orthorhombic FeGaGe (space group Fddd, #70), (010) surface plane, 4.3 Å thick layer; GGA-PBEsol; electron work function: 4.46 eV
cubic MgSc2Ir (space group Fm-3m, #225), (110) surface plane, 11.7 Å thick layer; r²SCAN; electron work function: 4.04 eV
Ba2LaRuO6 (space group P-1), neutral Ba vacancy, 30-atom cell; HSE (remark: not the ground state; doubtful); calculated largest eigenvalue gap in the neighborhood of the Fermi level: 0.967 eV
hexagonal CaRuO3 (space group P6322, #182), Y replacing Ca (Y_Ca), 1 out of 6; r²SCAN; substitutional energy: -2.06 eV
cubic Mg2NiCu (space group Fm-3m, #225), Au replacing Cu (Au_Cu), 1 out of 8; r²SCAN; a-axis lattice constant: 6.150 Å; average bond length at the dopant site (8 nearest neighbors): 2.704 Å; per-atom volume change ΔV/V0: 1.040 %
GeSiC (space group Cm), (010) surface, 9.9 Å film; BEEF-vdW (remark: doubtful: it includes the strain energy of another functional's geometry); E_surf: 1.05 J/m^2
tetragonal Pd3Se (space group I-4, #82); GGA-PBEsol; calculated band gap Eg: 0.00 eV
tetragonal TaPd2Cu (space group I4/mmm, #139), (100) surface plane, 7.7 Å thick layer; r²SCAN+SOC; density of states within about 0.2 eV of the Fermi energy: 0.716 states/eV per atom
trigonal RuCoCu (space group P-3m1, #164); GGA-PBEsol; magnetic moment: 0.48 Bohr magnetons per atom
orthorhombic HgZnS2 (space group Pna21, #33), (010) surface plane, 15.9 Å thick layer; r²SCAN; E_surf: 0.33 J/m^2
cubic SrLaAgIn (space group F-43m, #216), (110) surface plane, 11.0 Å thick layer; HSEsol+SOC; density of states within about 0.2 eV of the Fermi energy: 0.497 states/eV per atom
rhombohedral Ca4Mg3 (space group R-3, #148); r²SCAN; density of states within about 0.4 eV of the Fermi energy: 0.824 states/eV per atom
rhombohedral Sr2AsI (space group R-3m, #166), (11-20) surface plane, 4.6 Å thick layer; PBEsol+D3; valence band maximum below the vacuum level: 3.34 eV
orthorhombic Zr2Ti4VN7 (space group Imm2, #44), C replacing N (C_N) (site 2 of 7), with 14.3% carbon; LDA; density of states within about 0.4 eV of the Fermi energy: 0.448 states/eV per atom
cubic LaRu4Cu3O12 (space group Im-3, #204), P replacing O (P_O), 1 out of 24; r²SCAN+rVV10; substitutional energy: 3.17 eV
monoclinic In5GaSe3S3 (space group Cm, #8); HSE06+D3; a-axis lattice constant: 20.30 Å; lattice constant b: 3.891 Å; cell parameter along the c axis: 8.698 Å; theoretical density: 4.876 g/cm³; average nearest-neighbour interatomic distance: 2.518 Å; cell angle beta (conventional cell): 104.4 °
monoclinic BaPdO3 (space group C2/m, #12); PBEsol+DMFT; largest screened d-shell local moment in the paramagnetic phase: 0.000 μ_B; largest equal-time local magnetic moment of any d shell: 1.110 μ_B
PtCu2Al (space group I-4m2); r²SCAN+SOC; density of states within about 0.2 eV of the Fermi energy: 0.321 states/eV per atom; average Fermi velocity: 8.005 10⁵ m/s
SrMnF6 (space group R-3m), (11-20) surface, 10.7 Å film; r²SCAN; largest on-site spin moment: 2.561 μ_B
monoclinic W2Ru3Ir3 (space group Pm, #6), Ag replacing Ir (Ag_Ir) (site 3 of 3), 1 out of 12; HSE; substitutional energy: 2.75 eV
tetragonal Ca2Zn3 (space group P4/mbm, #127); r²SCAN; calculated band gap Eg: 0.00 eV
enargite Cu3AsS4, I replacing S (I_S) (site 2 of 3), 1 out of 16; r²SCAN; calculated largest eigenvalue gap in the neighborhood of the Fermi level: 1.050 eV; calculated gap between the highest occupied and lowest unoccupied levels: 0.000 eV; vs expt.: undoped Cu3AsS4 (Pmn21): band gap = 1.24 eV
hexagonal MnAl2Si (space group P63/mmc, #194), Zn replacing Al (Zn_Al), 1 out of 16; r²SCAN; substitutional energy: 0.57 eV
monoclinic AgS2 (space group P2/c, #13); HSE; calculated largest eigenvalue gap in the neighborhood of the Fermi level: 1.284 eV; calculated gap between the highest occupied and lowest unoccupied levels: 0.000 eV
cubic YScAgCu (space group F-43m, #216), (110) surface plane, 7.2 Å thick layer; HSE12 (remark: doubtful: it includes the strain energy of another functional's geometry); E_surf: 1.20 J/m^2
orthorhombic GeO (space group Imm2, #44), two-dimensional structure, 1-layer slab; SevenNet-l3i5 (machine-learned potential) (remark: doubtful: it includes the strain energy of another functional's geometry); heat of formation: -1.09 eV atom⁻¹
L12 PdCu3, Bi replacing Cu (Bi_Cu), 1 out of 24; PET-OMat-S (machine-learned potential); substitutional energy: 0.70 eV
PdNi3Ga3Al (space group R3), neutral Ni-on-Al antisite, 32-atom cell, from the pure elements; PET-OMat-S (machine-learned potential); formation energy E_f: 1.77 eV
AlTiSiN (space group P63mc), (10-10) surface, 9.8 Å film; LDA (remark: doubtful: the cells may differ in a second way, such as a distortion that only some of them made, so their differences needn't come from the stated change); density of states within about 0.2 eV of the Fermi energy: 0.555 states/eV per atom
M-type LuTaO4 (space group C2/c), P substituting for O (4-fold site), 6.25% P; GGA-PBEsol; total magnetization of the cell: 1 μ_B; largest on-site spin moment: 0.407 μ_B
hexagonal CsBr (space group P63/mmc, #194), (10-10) surface plane, 12.9 Å thick layer; MS2 (remark: doubtful: it includes the strain energy of another functional's geometry); E_surf: 0.14 J/m^2
Ti2Mo2Rh (space group I4/mmm), (110) surface, 8.8 Å film; vdW-DF; calculated band gap Eg: 0.00 eV